Simulation summary

Task: estimate the hybrid DFT (HSE06) result for AgGa2S3Br in Cm.
Answer: calculated E_gap 2.5 eV

Task: estimate the rMS-RPBEl result for Ti (titanium) in P6/mmm (-0.5% [0001] uniaxial strain).
Answer: mean atomic volume 17 Å3/atom
When unstrained Ti (P63/mmc) is measured, the volume is 17.64 Å³/atom (diffraction).

Task: estimate the r2SCAN+rVV10 result for Pd2CoTi2Si4 in P-3m1 (at the lattice parameters of Ti2CoNi2Si4).
Answer: electronic density of states near the Fermi level (within about 0.2 eV) 0.533 states/eV per atom

Q: What does DFT (r2SCAN) give for Al4Pt2Mo2Nb in C222 (at a pressure of 4 GPa)?
A: The mean atomic volume is 15 Å3/atom.